Simulation summary

PBEsol run on ordered Ta₀.₅Nb₀.₅W (P2/m, No. 10), uniaxial strain ∥ [100]: -3%, transverse dimensions constant finished: mean distance to the nearest neighbour = 2.696 Å, shortest distance from Ta to its first shell of neighbours = 2.696 Å, longest distance from Ta to its first shell of neighbours = 2.768 Å
PBEsol run on ordered Ga₀.₁₂₅Al₀.₈₇₅N (Pmm2, No. 25), [001] axis strained uniaxially by +1% finished: volume = 11 Å³ per atom
PBEsol run on InGa₂P₃ (Imm2, No. 44), P = 4 GPa finished: lattice constant a = 3.874 Å, lattice constant b = 11.65 Å, lattice constant c = 5.512 Å, density = 4.634 g/cm³, mean distance to the nearest neighbour = 2.345 Å, shortest distance from Ga to its first shell of neighbours = 2.317 Å
PBE run on LaFeIn₄ (Pmma, No. 51) finished: formation energy = -0.2 eV per atom
GW (G₀W₀@PBE) run on zinc-blende ZnS (F-43m) finished: calculated band gap = 3.4 eV [expt.: band gap = 3.6 eV (sphalerite)]
PBEsol+D3(BJ) run on ordered Ga₀.₅Al₀.₅N (R3m, No. 160) finished: volume = 11 Å³ per atom
PBE run on ordered BaZr₀.₅Ti₀.₅Se₃ (Pmm2, No. 25), P = 1.5 GPa finished: longest distance from Zr to its first shell of neighbours = 2.672 Å, change in volume = -2.616 %
r2SCAN+rVV10 run on Ga₃SeS₂ (C2/m, No. 12) (remark: doubtful) finished: mean electron effective mass = 0.19 electron masses
PBEsol run on NaInTe2 (I4/mcm) finished: calculated band gap = 0.6 eV
PBE run on RuMn₃N (C2, No. 5) (remark: not the ground state; doubtful) finished: mean distance from the Mn site to its first shell of neighbours = 1.844 Å
r2SCAN run on beta-gallium selenide (P6₃/mmc, No. 194), biaxially strained by +2.4% in the (0001) plane finished: calculated smallest direct gap = 0.726 eV [expt.: unstrained GaSe (P63/mmc): smallest direct gap = 1.97 eV (powder, diffuse reflectance)]
PBE run on VFe₃N (Pm3̄m, No. 221) (remark: doubtful) finished: density of states within about 0.2 eV of the Fermi level = 1.115 states/eV per atom, spin polarisation near the Fermi level = -0.57 %, largest spin moment on one atom = 1.732 μB